{"compound": "Ag2CuNbTe4", "space_group": "P-42m", "method": "PBEsol", "elastic stiffness coefficient c13 [GPa]": 14.30, "elastic stiffness coefficient c33 [GPa]": 55.25, "elastic stiffness coefficient c44 [GPa]": 13.84, "Voigt-Reuss-Hill Poisson ratio ν_VRH": 0.267, "longitudinal wave velocity of the polycrystalline aggregate [km/s]": 2.715, "transverse elastic wave velocity in the polycrystal [km/s]": 1.532}
{"compound": "Mn5SSe3Te", "space_group": "R3m", "method": "PBEsol", "remark": "not the ground state", "E_f [eV per atom]": -0.12}
{"compound": "BaB2GeO6", "space_group": "R-3", "method": "r2SCAN", "lowest q = 0 optical phonon frequency ν_opt (minus sign if imaginary) [cm⁻¹]": 105.5, "orientationally averaged electronic relative permittivity εr,∞": 3.097, "directionally averaged long-wavelength refractive index": 1.760, "Δn (ne − no)": -0.091}
{"compound": "Ga3AlPAs3", "space_group": "Pmm2", "system": "+0.5% biaxial strain in the (001) plane", "method": "r2SCAN", "length of lattice vector a [angstrom]": 3.993, "b-axis lattice constant [angstrom]": 7.989, "unit cell dimension c [angstrom]": 5.585, "crystallographic density Dx [g/cc]": 4.584, "average nearest-neighbour interatomic distance [angstrom]": 2.417, "d_min(Al–first shell) [angstrom]": 2.395}
{"compound": "YGa4AlP6", "space_group": "P3m1", "method": "PBEsol", "remark": "doubtful", "CBM effective mass [mₑ]": 0.93}
{"compound": "HfMoGaC", "space_group": "P-3m1", "method": "revTPSS", "density of states within about 0.2 eV of the Fermi energy [states/eV per atom]": 0.324}
{"compound": "L12 Ni3Pd", "method": "PBEsol", "net magnetic moment μ [Bohr magnetons per atom]": 0.59, "experimental value": "Ni0.75Pd0.25 (alloy, Fm-3m): saturation moment per atom = 0.59 μB"}
{"compound": "VMo", "space_group": "Cmm2", "system": "on the lattice of NbMo", "method": "PBEsol", "electron-phonon interaction constant lambda": 0.584, "electron mean free path (EMFP) at 300 K [nm]": 4.859}
{"compound": "Al4BP5", "space_group": "I-4m2", "method": "r2SCAN", "remark": "without LO-TO splitting", "highest Γ-point phonon frequency [cm⁻¹]": 631}
{"compound": "Y2O2BrI", "space_group": "P4mm", "system": "under +6.75% shear between [110] and [001]", "method": "N12-SX", "calculated band gap Eg [eV]": 4.55}
{"compound": "SrAg2Al", "space_group": "R3m", "system": "lattice parameters set to SrAg2Zn values", "method": "PBEsol", "density of states within about 0.2 eV of the Fermi energy [states/eV per atom]": 0.544, "average vF [10⁵ m/s]": 6.332, "direction-averaged Drude plasma frequency [eV]": 5.670, "Drude plasma frequency for light polarized in the basal plane [eV]": 6.631, "c-axis Drude plasma frequency [eV]": 2.914, "bulk resistivity × MFP, directional mean [10⁻¹⁶ Ω m²]": 12.02}
{"compound": "ZnGaAlS3O", "space_group": "P1", "method": "PBEsol", "orientationally averaged electronic relative permittivity εr,∞": 5.321, "directionally averaged long-wavelength refractive index": 2.307}
{"compound": "V2MoTe6", "space_group": "C2/m", "method": "HISS", "remark": "doubtful", "density of states within about 0.2 eV of the Fermi energy [states/eV per atom]": 0.186}
{"compound": "Y3FeNi2", "space_group": "P4/mmm", "method": "r2SCAN", "lowest q = 0 optical phonon frequency ν_opt (minus sign if imaginary) [cm⁻¹]": 68.96}
{"compound": "IrNi2Ag", "space_group": "R-3m", "method": "HSE06", "E_f [eV per atom]": 0.26}
{"compound": "SrMg2P2", "space_group": "P-3m1", "system": "ε_[0001] = +2.4%, uniaxial", "method": "PET-MAD-S 1.6+D3(BJ) (machine-learned potential)", "atomic volume [Å^3/atom]": 23.1}